Calculated properties

[PBE0] zirconium tetrachloride (#13), at the lattice parameters of SnCl4: computed band-gap energy = 5.57 eV
[DFT-LDA] ordered Zr0.5Hf0.5N (#59), -2.25% strain along the [010] axis, no transverse cell relaxation: computed band-gap energy = 0.00 eV
[HSE06 hybrid DFT] calcium oxide: computed band-gap energy = 5.25 eV; vs measured: band gap 7.0 eV (NaCl type, approximate value)
[DFT (PBE)] TiTa5C6 (#12): computed band-gap energy = 0.00 eV
[HSE06@PBE] ZrO2 (P42/nmc), +1% uniaxial strain along [001]: computed band-gap energy = 6.14 eV; vs measured: unstrained ZrO2 (tetragonal, P42/nmc): band gap 5.8 eV
[GW (G₀W₀@LDA)] 4H-SnSe2 (P63mc): computed band-gap energy = 0.46 eV; vs measured: SnSe2 (phase not stated): band gap 1.0 eV (indirect, bulk)
[HSEsol] GeBi3SbTe7 (#156) (remark: doubtful: the step to a band edge, which was taken from another method's bands, may not hold here): computed band-gap energy = 0.57 eV
[DFT (PBE)] Cu5Al3 (#10): computed band-gap energy = 0.00 eV
[r2SCAN meta-GGA] Ca2ZrTiO6 (P4/mmm): computed band-gap energy = 2.02 eV
[GW (G₀W₀@PBE)] Al2Ga3InP6 (#6), uniaxially strained by +0.5% along [010]: computed band-gap energy = 2.18 eV
[r2SCAN meta-GGA] LaAgO2 (P-6m2), -4.5% biaxial strain in the (0001) plane, other dimensions held (remark: doubtful: so small a gap may close between the k-points): computed band-gap energy = 0.08 eV
[DFT (PBEsol)] cubic perovskite NbSrO3, -2.25% equibiaxial strain in (001): computed band-gap energy = 0.00 eV
[DFT (PBEsol)] Mo2TaN3 (#194): computed band-gap energy = 0.00 eV
[PBE0@PBE] ferroelectric lithium tantalate, uniaxially strained by +1% along [11-20]: computed band-gap energy = 6.29 eV; vs measured: unstrained LiTaO3 (R3c): band gap 4.5 eV (UV absorption edge)
[PBE0@PBE] Na3BrI2 (P-3m1), +3% biaxial strain in the (0001) plane, other dimensions held: computed band-gap energy = 4.98 eV
[HSE06@PBE] Mg2Br3I (P3m1), at 2 GPa: computed band-gap energy = 4.05 eV